| formula | space group | case | theory | remark | result | experiment |
|---|---|---|---|---|---|---|
| FePdNi2 | Pmm2 | strained +1.5% in shear between [010] and [100] | GGA-PBEsol | - | mean distance to the nearest neighbour 2.493 Å; shortest distance from Ni to its first shell of neighbours 2.444 Å; longest distance from Ni to its first shell of neighbours 2.672 Å | - |
| SiO2 | I4/mmm | - | r²SCAN | doubtful | hole mass (harmonic mean over directions) 1.727 m_e | - |
| BaCa2Sn3O9 | P4/mmm | using the BaSr2Sn3O9 cell parameters | GGA-PBEsol | - | mean electron mass 0.19 electron masses | - |
| 10H-SiC | P3m1 | -3.6% uniaxial strain along [0001] | GFN1-xTB (tight binding) | - | calculated band gap 2.18 eV | unstrained SiC (6H, P63mc): band gap 3.0 eV (300 K) |
| CaCu2P2 | I4/mmm | - | TPSS | - | density of states within about 0.2 eV of the Fermi level 0.307 states/eV per atom | - |
| GeTaCSn | Pmm2 | - | MACE-MPA-0 (machine-learned potential) | doubtful: it relaxed to a cell whose proportions differ from the given one's by over 8% | lowest optical phonon at the zone centre (negative if imaginary) 40.17 cm⁻¹ | - |
| TaVN2 | P3m1 | uniaxial strain ε = -3% along [0001] | GGA-PBEsol | doubtful | energy relative to the unstrained cell 21.36 meV/atom | - |
| vacancy-ordered double perovskite Cs2SnCl6 | Fm-3m | +1.2% biaxial strain in the (001) plane | GGA-PBEsol | - | energy relative to the unstrained cell 0.475 meV/atom; mean in-plane stress, positive in tension 0.198 GPa | - |
| AlH3 | R-3c | -0.75% biaxial strain in the (10-10) plane | GGA-PBE | - | calculated band gap 2.32 eV | unstrained AlH3 (R-3c): optical gap 3.72 eV (powder, UV-vis diffuse reflectance absorption edge) |
| ZnSiN2 | P3m1 | - | SevenNet-l3i5 (machine-learned potential) | - | elastic constant C44 66.93 GPa; Poisson's ratio (Hill average) 0.307; longitudinal speed of sound in a polycrystal 7.825 km/s; transverse speed of sound in a polycrystal 4.130 km/s; elastic Debye temperature 622.2 K | - |
| AlVC2 | P3m1 | +2% biaxial strain in (0001), no Poisson relaxation | GGA-PBEsol | doubtful | energy relative to the unstrained cell 12.87 meV/atom | - |
| Ni3Sn3Sb | Cm | +1.5% biaxial strain parallel to (100) | GGA-PBE | - | density of states within about 0.2 eV of the Fermi level 0.467 states/eV per atom; energy relative to the unstrained cell 3.794 meV/atom; mean in-plane stress, positive in tension 2.229 GPa | - |
| Ir3RhAl4 | Im-3m | - | r²SCAN | - | energy of formation -1.09 eV per atom | - |
| Be | P63/mmc | at 16 GPa | GGA-PBEsol | - | lattice constant a 2.174 Å; lattice constant c 3.445 Å; density 2.123 g/cm³; mean distance to the nearest neighbour 2.131 Å; shortest distance from Be to its first shell of neighbours 2.131 Å; longest distance from Be to its first shell of neighbours 2.174 Å | Be (P63/mmc) at ambient pressure: a = 2.286, c = 3.584 Å (293 K); Be (α, P63/mmc) at ambient pressure: density 1.85 g/cm³ |
| WReO6 | P4/mmm | - | GGA-PBEsol | - | density 7.122 g/cm³; mean distance to the nearest neighbour 1.884 Å; lattice constant a 5.356 Å; lattice constant c 3.788 Å; mean distance from the Re site to its 5 nearest neighbours 1.881 Å | - |
| BiAl3O6 | R3 | - | DFT-LDA | - | elastic constant C13 91.58 GPa; elastic constant C33 330.0 GPa; elastic constant C44 87.61 GPa; Poisson's ratio (Hill average) 0.274; longitudinal speed of sound in a polycrystal 7.058 km/s; transverse speed of sound in a polycrystal 3.938 km/s | - |
| InGaAs2 | P3m1 | on the lattice of InGaSb2 | PET-MAD-S 1.6 (machine-learned potential) | - | lowest optical phonon at the zone centre (negative if imaginary) 60.68 cm⁻¹ | - |
| TaVO5 | Pm | - | GGA-PBE | - | energy of formation -2.49 eV per atom | - |
| HfGe2Si3N8 | C2 | -1% biaxial strain parallel to (001) | GGA-PBEsol | - | calculated band gap 1.86 eV | - |
| SrPbZr2O6 | Pmm2 | P = 7.5 GPa | GGA-PBEsol | - | calculated band gap 3.37 eV | - |
| ScBiO2Te | I4mm | - | GGA-PBE | - | hole mass (harmonic mean over directions) 0.305 m_e | - |
| IrRuNi6Si8 | Pm | - | GGA-PBEsol | - | mean distance from the Ru site to its 10 nearest neighbours 2.556 Å | - |
| Ta2Nb2Se5Te3 | P3m1 | - | PBE+D3(BJ) | - | density 8.036 g/cm³; mean distance to the nearest neighbour 2.661 Å; lattice constant a 3.483 Å; lattice constant c 26.07 Å; mean distance from the Nb site to its 6 nearest neighbours 2.647 Å | - |
| 2H-WSe2 | P63/mmc | +2% biaxial strain parallel to (0001) | GW (G₀W₀@PBE) | doubtful | calculated band gap 0.86 eV | unstrained WSe2 (2H, P63/mmc): band gap 1.2 eV (bulk, indirect) |